| crystal | symmetry | case | experimental value | theory | remark | result |
|---|---|---|---|---|---|---|
| indium orthovanadate | No. 63 | - | volume = 13.53 Å³/atom (diffraction) | PBEsol | - | volume 13.6 Å³/atom |
| TaNb3N4 | No. 25 | - | - | LDA | - | lattice constant a 2.918 Å; lattice constant b 5.692 Å; lattice constant c 5.056 Å |
| Nb2SeS3Br4 | No. 8 | atomically thin sheet, number of layers: 1 | - | PBE+D3(BJ) | - | electron affinity 4.17 eV |
| Ba2InBi | No. 38 | - | - | PBE | - | volume 42.1 Å³/atom |
| MgZn3S3Se | Cm | (010) surface, 7.8 Å film | - | PBE+D3 | doubtful: it includes the strain energy of another functional's geometry | surface energy 0.64 J/m2 |
| W4Se5Te3 | P3m1 | - | - | PBE | doubtful: it includes the strain energy of another functional's geometry | formation energy -0.28 eV/atom |
| Sn3Si2Ge5 | R3m | As substituting for Ge (site 2 of 5), 20% As | - | PBE | doubtful | density of states within about 0.4 eV of the Fermi level 0.162 states/eV per atom |
| YScInN3 | No. 156 | neutral In vacancy (V_In), supercell size: 24 atoms, reference: pure elements | - | PBEsol | - | formation energy 5.20 eV |
| Na4TeSeO6 | No. 143 | - | - | PBE | doubtful: it includes the strain energy of another functional's geometry | energy of mixing from Na2TeO3 and Na2SeO3 in the P321 structure 0.849 meV/atom |
| ThPb | - | film with its surfaces parallel to the (11-20) planes, t ≈ 9 Å, outermost Pb atoms replaced with Sn | - | r2SCAN | - | density of states within about 0.2 eV of the Fermi level 0.711 states/eV per atom |
| MgZn2O3 | No. 44 | (010) surface, t_film = 4.8 Å | - | PBEsol | - | mean distance to the nearest neighbour 1.882 Å; distance between the film's outermost nuclei 3.177 Å; shortest distance between two atoms 1.852 Å |
| CdSnS2 | No. 160 | atomically thin sheet, number of layers: 1 | - | PBE+D3(BJ) | doubtful | electron affinity 4.59 eV |
| RhPtPb4 | No. 97 | - | - | PBE | - | calculated band gap 0.00 eV |
| CoNi2Si6 | No. 71 | Ge substituting for Si (Ge_Si) (next to 2 Co and 2 Ni), doped with 4.17% germanium | - | PBE | - | lattice constant a 3.826 Å; lattice constant b 5.405 Å; lattice constant c 11.50 Å; mean distance from the doped site to its 4 nearest neighbours 2.389 Å; change in volume per atom 0.962 % |
| Sb4S3Te3 | Cm | sheet, 3 layers | - | PET-OMat-S+D3(BJ) (machine-learned potential) | - | cleavage energy 0.42 J/m2 |
| PtPdGe2 | No. 31 | (010) surface, t_film = 17.2 Å | - | PBE | - | calculated band gap 0.00 eV |
| 2H-zinc monoselenide | - | (10-10) surface, t_film = 13.8 Å | ZnSe (F-43m): surface energy = 0.6 J/m² ((110) face, fracture energy, fracture experiments) | PBE | doubtful: it includes the strain energy of another functional's geometry | surface energy 0.34 J/m2 |
| rocksalt zirconium(III) nitride | No. 225 | neutral Zr vacancy (V_Zr), 32-atom supercell | - | LDA | - | density of states within about 0.4 eV of the Fermi level 0.325 states/eV per atom |
| iridium | - | film with its surfaces parallel to the (111) planes, t ≈ 11 Å, outermost Ir atoms replaced with Ru | - | PBEsol | - | calculated band gap 0.00 eV |
| L12 MnPt3 | - | Cu substituting for Mn (Cu_Mn), site fraction 1/8 | - | PBE | - | lattice constant a 3.922 Å; mean distance from the doped site to its 12 nearest neighbours 2.773 Å; change in volume per atom -0.437 % |
| Hg2Zn3S5 | Cm | neutral S vacancy (site 2 of 5), 30-atom cell, from the pure elements | - | PBE | doubtful: it includes the strain energy of another functional's geometry | formation energy 3.29 eV |
| Na2PtC2 | No. 164 | (11-20) surface, t_film = 4.5 Å | - | r2SCAN | - | ionization energy 2.80 eV |
| BaMn2Sb2 | No. 139 | Sr substituting for Ba (Sr_Ba), site fraction 1/5 | - | TPSS | doubtful | net spin moment of the cell 0.000 μB |
| TaRe2 | No. 139 | Nb substituting for Re (Nb_Re), site fraction 1/18 | - | PBEsol | - | lattice constant a 3.151 Å; lattice constant c 9.439 Å; mean distance from the doped site to its 8 nearest neighbours 2.746 Å; change in volume per atom 0.555 % |
| Na3BiO4 | No. 121 | - | Na3BiO4 (monoclinic, P2/c): band gap = 2.61 eV (powder) | PBE | - | calculated smallest direct gap 1.575 eV |
| InGaSe2 | No. 6 | - | - | PBE+D3(BJ) | - | lattice constant a 8.456 Å; lattice constant b 3.892 Å; lattice constant c 13.52 Å; density 5.304 g/cm³; mean distance to the nearest neighbour 2.531 Å; β of the conventional cell 105.5 ° |
| ScIn2AlO6 | R3 | - | - | LDA | doubtful | hole mass (harmonic mean over directions) 2.442 m_e |
| Zn6SeTe5 | No. 5 | (100) surface, t_film = 19.1 Å | - | PBEsol | - | electron affinity 3.75 eV |
| Zn4SSe3 | No. 160 | (11-20) surface, t_film = 7.9 Å | - | r2SCAN | - | ionization energy 6.05 eV |
| CuAu-ordered Ga2SbAs | No. 115 | - | - | PBE | - | volume 26.8 Å³/atom |
| GeSi5N8 | No. 6 | neutral N vacancy (V_N) (site 3 of 8), 28-atom supercell | - | LDA | - | calculated gap between filled and empty levels 0.000 eV |
| CdHgTe2 | No. 115 | - | - | r2SCAN | doubtful: it includes the strain energy of another functional's geometry | energy of mixing from HgTe and CdTe in the F-43m structure 4.368 meV/atom |